DFT results

ZrNiAuSi2 [I-4m2]; HSE06 (remark: without LO-TO splitting); highest zone-center phonon 540 cm-1
rhombohedral CaB₂GeO₆ [R3̄, #148]; PBEsol (remark: without LO-TO splitting); highest zone-center phonon 1226 cm-1
triclinic C₁₄N₂H₆SeS [P1, #1], at 3 GPa; r²SCAN+D3(BJ) (remark: without LO-TO splitting); highest zone-center phonon 3258 cm-1
Ge3SeSTe [C2/c]; SevenNet-0 (machine-learned potential) (remark: without LO-TO splitting); highest zone-center phonon 168 cm-1
trigonal SnSr₂Te₃ [P3̄m1, #164]; PBEsol (remark: without LO-TO splitting); highest zone-center phonon 152 cm-1
wurtzite indium antimonide [P6₃mc, #186]; PET-OMat-S+D3(BJ) (machine-learned potential) (remark: without LO-TO splitting); highest zone-center phonon 171 cm-1 [experimental value: InSb (zinc blende, F-43m): highest zone-centre phonon = 180 cm⁻¹ (Raman spectroscopy)]
VAl12 [Im-3]; PET-OMat-S (machine-learned potential) (remark: without LO-TO splitting); highest zone-center phonon 333 cm-1
tetragonal PbMgSe₂ [P4/mmm, #123]; BEEF-vdW (remark: without LO-TO splitting); highest zone-center phonon 128 cm-1
tetragonal Cu₂BaS₂, +0.75% uniaxial strain along [110]; PBEsol (remark: without LO-TO splitting); highest zone-center phonon 297 cm-1
monoclinic BiAuTe [C2/c, #15]; PET-OMAD-S (machine-learned potential) (remark: doubtful: it relaxed to a cell whose proportions differ from the given one's by over 8%; without LO-TO splitting); highest zone-center phonon 144 cm-1
orthorhombic Pd₂Ni₂Pt₄Li [Imm2, #44]; PET-OMat-S (machine-learned potential) (remark: without LO-TO splitting); highest zone-center phonon 426 cm-1
monoclinic W₄Ta₂Ti [C2/m, #12]; EAM (force field) (remark: without LO-TO splitting); highest zone-center phonon 276 cm-1
tetragonal Au₂TaNb₂ [I4/mmm, #139]; PBEsol (remark: without LO-TO splitting); highest zone-center phonon 208 cm-1
orthorhombic FeCr₂ [Fmmm, #69]; MEAM (force field) (remark: without LO-TO splitting); highest zone-center phonon 253 cm-1
rhombohedral SnLa₂BaO₆ [R3̄, #148]; WC (remark: without LO-TO splitting); highest zone-center phonon 588 cm-1
monoclinic SnPbMg₂Se₄ [P2/m, #10]; PBEsol (remark: without LO-TO splitting); highest zone-center phonon 224 cm-1